Q: What does LAK give for PtSn4 (C2/c, No. 15)?
A: The density of states within about 0.4 eV of the Fermi level is 0.294 states/eV per atom.

Q: What does SevenNet-0 (machine-learned potential) give for NaLaHfSnO6 (I-4)?
A: The highest zone-centre vibration of the computed cell is 759.7 cm⁻¹.

Q: What does DFT-LDA give for a (100)-oriented surface of BaNi2P2 (I4/mmm, No. 139) (4.0-Å-thick slab)?
A: The work function is 4.7 eV.

Q: What does LAK give for ordered AlSb0.25As0.75 (P-43m, No. 215)?
A: The bulk modulus is 66 GPa.

Q: What does DFT-LDA give for YSc2InN4 (Pmmm, No. 47)?
A: The lattice constant a is 3.252 Å, the lattice constant b is 4.636 Å, the lattice constant c is 6.415 Å, the density is 6.005 g/cm³, the mean distance to the nearest neighbour is 2.274 Å and the mean distance from In to its 6 nearest neighbours is 2.286 Å.

Task: estimate the DFT-LDA result for a (010)-oriented surface of ordered NiGe0.5Si0.5 (Pmc21, No. 26) (11.5-Å-thick slab).
Answer: work function 4.5 eV

Q: What does SCAN give for MnCo3 (Pm-3m, No. 221) (remark: doubtful: it includes the strain energy of another functional's geometry)?
A: The energy of mixing from Mn and Co in the Fm-3m structure is 19.09 meV/atom.

Q: What does PET-OMat-S (machine-learned potential) give for substitutional Hf on the Ti site (site 1 of 3) in Ti5Al2C3 (R-3m, No. 166) (on 1 of 20 sublattice sites)?
A: The substitution energy is 0.2 eV.

Q: What does PET-OMAD-S (machine-learned potential) give for the neutral Si vacancy (site 2 of 2) in Ti3Al3Si2C4 (P3m1, No. 156) (48 atoms per supercell, pure elements as reference)?
A: The defect formation energy is 1.2 eV.

Q: What does DFT (r2SCAN) give for Ta2TiC3 (Immm, No. 71)?
A: The energy of formation is -0.9 eV/atom.

Task: estimate the DFT-LDA result for substitutional Mo on the Hf site in HfNbCN (R3m, No. 160) (on 1 of 7 sublattice sites).
Answer: density of states within about 0.4 eV of the Fermi level 0.325 states/eV per atom

Q: What does DFT (PBEsol) give for a (11-20)-oriented surface of RbYS2 (R-3m, No. 166) (6.1-Å-thick slab)?
A: The electron affinity is 2.3 eV.

Q: What does DFT (PBEsol) give for MgCrO4 (Cmcm)?
A: The lattice constant a is 5.479 Å, the lattice constant b is 8.340 Å and the lattice constant c is 6.376 Å.
Measurements on it find a = 5.497, b = 8.368, c = 6.147 Å (diffraction, on the paper's own axes).

Task: estimate the revTPSS result for the neutral Mg vacancy in rock-salt MgO (54-atom simulation cell).
Answer: net spin moment of the cell 2 μB and largest spin moment on one atom 0.165 μB

Q: What does DFT (PBE) give for calcite (CaCO3)?
A: The energy of formation is -2.3 eV/atom.
As measured, it has a formation enthalpy of -1207 kJ/mol (marble (calcite), 298 K).

Task: estimate the DFT (PBE) result for substitutional N on the S site (next to 4 Zn) in CdZn3S2Se2 (P3m1, No. 156) (on 1 of 8 sublattice sites).
Answer: lattice constant a 3.954 Å, lattice constant c 13.34 Å, mean distance from the doped site to its 4 nearest neighbours 2.004 Å and change in volume per atom -3.196 %

Q: What does DFT (PBE) give for the neutral N vacancy in Nb2CN (Pmmn, No. 59) (32 atoms per supercell, pure elements as reference) (remark: doubtful: it includes the strain energy of another functional's geometry)?
A: The defect formation energy is 1.3 eV.

Q: What does LAK give for substitutional Zn on the Al site (site 3 of 6) in Al3N2P (P3m1, No. 156) (on 1 of 18 sublattice sites) (remark: doubtful: it includes the strain energy of another functional's geometry)?
A: The substitution energy is 1.1 eV.

Task: estimate the r2SCAN+rVV10 result for a (100)-oriented surface of TaVN2 (Imm2, No. 44) (8.5-Å-thick slab).
Answer: work function 4.5 eV

Task: estimate the DFT (PBE) result for TiIrO4 (Cmmm, No. 65).
Answer: volume 11 Å³/atom

Q: What does DFT (PBEsol) give for substitutional Ga on the Si site in B27 TiSi (on 1 of 16 sublattice sites)?
A: The lattice constant a is 6.476 Å, the lattice constant b is 3.622 Å, the lattice constant c is 4.976 Å, the mean distance from the doped site to its 9 nearest neighbours is 2.595 Å and the change in volume per atom is 0.612 %.

Task: estimate the PBE+D3(BJ) result for a sheet of Mo2SeS3 (Cm) (2 layers).
Answer: cleavage energy 0.6 J/m2

Q: What does hybrid DFT (HSE06) give for a (100)-oriented surface of ordered Hf0.5Zr0.5Se2 (I-4m2, No. 119) (7.9-Å-thick slab)?
A: The ionization energy is 5.9 eV.

Q: What does PBE+D3(BJ) give for HfNbSe4 (P2/m)?
A: The lattice constant a is 6.060 Å, the lattice constant b is 3.554 Å, the lattice constant c is 6.180 Å, the density is 7.326 g/cm³, the mean distance to the nearest neighbour is 2.617 Å and the β of the conventional cell is 90.06 °.